[PBE+D3(BJ)] NbPI (P-6m2), (0001) plane strained biaxially by +0.5%: volume per atom = 22 Å3/atom
[LAK] ceria (CeO2) (Fm-3m), +0.5% biaxial strain in the (111) plane: volume per atom = 14 Å3/atom; vs experiment: unstrained CeO2 (Fm-3m): volume 13.18 Å³/atom (298 K, diffraction)
[DFT-PBE] PtCu3Sn4 (P2/m), -2% biaxial strain in the (010) plane: volume per atom = 19 Å3/atom
[SevenNet-l3i5 (machine-learned potential)] Pt3NiGe2Si2 (Pm), -3% biaxial strain in the (001) plane: volume per atom = 15 Å3/atom
[SevenNet-l3i5 (machine-learned potential)] Mg14AgSb (P-6m2): volume per atom = 22 Å3/atom
[DFT-PBEsol] HfZrTiSe6 (P3m1): volume per atom = 20 Å3/atom
[DFT-r2SCAN] La4MgOS6 (P63mc), +1% uniaxial strain along [0001]: volume per atom = 23 Å3/atom
[SevenNet-0 (machine-learned potential)] K2PtCl6-type Rb2ZrCl6: volume per atom = 32 Å3/atom; vs experiment: volume 29.29 Å³/atom (diffraction)
[PBE+D3(BJ)] ordered W0.75Mo0.25Se2 (Pmm2), (010) plane strained biaxially by +4.5%: volume per atom = 21 Å3/atom
[Stillinger-Weber (force field)] ordered CdS0.75Te0.25 (Amm2), (010) plane strained biaxially by +1%: volume per atom = 27 Å3/atom
[MACE-MPA-0 (machine-learned potential)] ordered Sn0.5Si0.5O2 (Cmmm), (010) plane strained biaxially by +1.5%: volume per atom = 10 Å3/atom
[DFT-PBEsol] ordered Hf0.5Zr0.5O2 (Pban): volume per atom = 11 Å3/atom